Simulation summary

When Heusler ZrNi2In in Fm-3m is calculated with MS2, the density of states within about 0.2 eV of the Fermi level is 0.783 states/eV per atom and the mean Fermi velocity is 3.467 10⁵ m/s.

We ran GGA-PBEsol on RuCu2Al3 in P4/mmm, #123 and found that its elastic constant C33 is 227.7 GPa, its elastic constant C44 is 108.3 GPa, its Poisson's ratio (Hill average) is 0.268, its longitudinal speed of sound in a polycrystal is 6.410 km/s, its transverse speed of sound in a polycrystal is 3.611 km/s and its elastic Debye temperature is 508.1 K.

When cubic cesium cadmium chloride (at a pressure of 0.5 GPa) is calculated with GGA-PBEsol, the calculated band gap is 1.65 eV. Experiment gives CsCdCl3 (P63/mmc) at ambient pressure an optical gap of 4.75 eV (optical absorption).

When AlBN2 in P-4m2, #115 (biaxial ε∥ = +1%, (110) plane) is calculated with r2SCAN meta-GGA, the hole mass (harmonic mean over directions) is 0.696 m_e, the energy relative to the unstrained cell is 2.324 meV/atom and the mean in-plane stress, positive in tension is 4.717 GPa.

We ran GW (G0W0 from PBE) on rutile tin dioxide in P42/mnm, #136 and found that its calculated smallest direct gap is 2.277 eV. When it is measured, the band gap is 3.6 eV (n-type).

We ran GGA-PBEsol on blue gold (AuIn2) and found that its lowest optical phonon at the zone centre (negative if imaginary) is 116.4 cm⁻¹, its electron-phonon coupling constant λ is 0.391 and its electrons' mean free path at 300 K is 15.31 nm.

We ran RPBE on RuTi in Pm-3m, #221 (in the unit cell of RuAl) and found that its density of states within about 0.2 eV of the Fermi level is 0.254 states/eV per atom, its mean Fermi velocity is 7.513 10⁵ m/s, its Drude plasma energy (mean over directions) is 5.170 eV and its resistivity times mean free path, ρλ (mean over directions) is 13.71 10⁻¹⁶ Ω m².

We ran GGA-PBEsol on RbYS2 in R-3m (-1% biaxial strain in the (0001) plane) and found that its bulk modulus is 49 GPa.

When MgZnO2 in P-4m2, #115 (biaxial ε∥ = -1.6%, (100) plane) is calculated with r2SCAN meta-GGA, the calculated smallest direct gap is 2.516 eV. When MgZnO2 (alloy, P63mc) is measured, the band gap is 4.5 eV (film).

We ran GGA-PBEsol on barium monogermanide in Cmcm, #63 and found that its volume is 31.6 Å³ per atom. Experiment gives BaGe (Cmcm) a volume of 32.45 Å³/atom (diffraction).

We ran GGA-PBEsol on wurtzite zinc oxide in P63mc, #186 (biaxial ε∥ = +1.2%, (0001) plane) and found that its lattice constant a is 3.276 Å, its lattice constant c is 5.162 Å, its density is 5.632 g/cm³, its mean distance to the nearest neighbour is 1.982 Å, its shortest distance from O to its first shell of neighbours is 1.982 Å and its longest distance from O to its first shell of neighbours is 1.988 Å. In experiments on unstrained ZnO (wurtzite, P63mc), a = 3.249, c = 5.207 Å (298 K, natural zincite). In experiments on unstrained ZnO (zincite, P63mc), the density is 5.68 g/cm³ (from specific gravity).

When HfPtSi in F-43m (+1.2% biaxial strain in the (001) plane) is calculated with vdW-DF-C09 (remark: doubtful), the electron effective mass is 1.10 electron masses.

When TiWMoAl5 in P4/mmm, #123 is calculated with GGA-PBEsol, the density is 6.303 g/cm³, the mean distance to the nearest neighbour is 2.743 Å, the lattice constant a is 3.879 Å, the lattice constant c is 8.098 Å and the mean distance from the W site to its 12 nearest neighbours is 2.770 Å.

When ZrCoBi in F-43m is calculated with PET-OMat-S (machine-learned potential), the formation energy is -0.42 eV per atom.

When W3Ta2 in R-3m, #166 is calculated with GGA-PBEsol, the phonon-limited resistivity at 300 K is 4.9 μΩ cm. Experimentally, Ta0.4W0.6 (alloy, Im-3m) has a resistivity of 22.5 μΩ cm (polycrystal, powder metallurgy, read from smoothed curve).

When VW3 in Fm-3m, #225 is calculated with GGA-PBEsol, the formation energy is -0.09 eV per atom.